Simulation summary

compound  symmetry  system  expt.  functional  remark  result
Mg2Pd2Zn  Immm  -  -  HSE06  -  lowest zone-center optical phonon frequency (negative if imaginary) 60.97 1/cm
YCuZnAl  R3m  keeping the CaCuZnAl lattice  -  r²SCAN  -  resistivity ρ at 300 K 26.3 μΩ-cm
Ag2HgSnS4  I-42m  -  -  HISS  -  electron effective mass 0.17 m0
OsPdAs  F-43m  -  -  optB88-vdW  -  volume per atom 16.6 Å3/atom
MgCdZnO3  P3m1  -  -  LDA (VWN)  -  electron effective mass 0.16 m0
FeB2  Pnma  at 10 GPa  FeB2 (P6/mmm) at ambient pressure: volume 8.12 Å³/atom (diffraction)  PBEsol  -  volume per atom 6.8 Å3/atom
PtZr2S3Se3  P3m1  -  -  rVV10  doubtful: the gap is so narrow that the bands may be inverted  electron effective mass 0.57 m0
NaAlSnTeSe3  P1  at 2 GPa  -  optB86b-vdW  -  volume per atom 27.9 Å3/atom
Ba2AsTaO6  Fm-3m  -  -  MACE-MPA-0 (machine-learned potential)  -  E_f -2.61 eV atom⁻¹
BaNb2O6  Pbam  -  BaNb2O6 (C2221): band gap 3.84 eV (powder, diffuse reflectance)  HSE06  -  computed band gap 4.14 eV
TeS2  R-3m  (0001)-plane biaxial strain: -2%  -  PET-OMAD-S+D3(BJ) (machine-learned potential)  doubtful: it relaxed to a cell whose proportions differ from the given one's by over 8%  volume per atom 22.0 Å3/atom
InGaAl3N5  R3m  -  -  r²SCAN  without LO-TO splitting  highest phonon wavenumber at q = 0 (without LO–TO splitting) 852 1/cm
In3Al2P4As  Imm2  -  -  PET-OMAD-S (machine-learned potential)  -  Debye temperature Θ_D from the average sound velocity 323.1 K
Zr2Ta2C3Si  Imm2  -  -  PET-MAD-S 1.6 (machine-learned potential)  -  VRH shear modulus G 75.91 GPa; E_Hill 204.4 GPa; Poisson's ratio (Hill) 0.346; polycrystalline P-wave velocity 5.869 km/s; transverse acoustic velocity v_T in polycrystalline form 2.847 km/s; Debye temperature Θ_D from the average sound velocity 400.2 K
SbGa3N3As  Cm  -  -  PBEsol  without LO-TO splitting  highest phonon wavenumber at q = 0 (without LO–TO splitting) 591 1/cm
AuGaSn  F-43m  -  -  r²SCAN  -  resistivity ρ at 300 K 16.2 μΩ-cm
WNi2Ag  P4/mmm  -  -  r2SCAN+rVV10  -  volume per atom 13.3 Å3/atom
BaZrSe2  P63/mmc  -  -  MS1  -  E_f -1.49 eV atom⁻¹
CdGeTeO6  P312  -  -  MACE-MPA-0 (machine-learned potential)  -  VRH shear modulus G 50.80 GPa; E_Hill 133.0 GPa; c11 249.9 GPa; c12 120.2 GPa; c13 59.20 GPa; c33 138.1 GPa
Fe2IrZn  P4/mmm  -  -  SevenNet-0 (machine-learned potential)  -  lowest zone-center optical phonon frequency (negative if imaginary) 51.67 1/cm
Y4Sc2C3  C2/m  -  -  HSE06  without LO-TO splitting  highest phonon wavenumber at q = 0 (without LO–TO splitting) 494 1/cm
Sm6IrO12  R-3  -  -  r²SCAN  doubtful: the cell isn't fully relaxed  E_f -2.97 eV atom⁻¹
CsNa2LaCl6  R3  -  -  HISS  -  lowest zone-center optical phonon frequency (negative if imaginary) 41.98 1/cm
η-Ti3N2  R-3m  -  -  MACE-MPA-0 (machine-learned potential)  -  E_f -1.51 eV atom⁻¹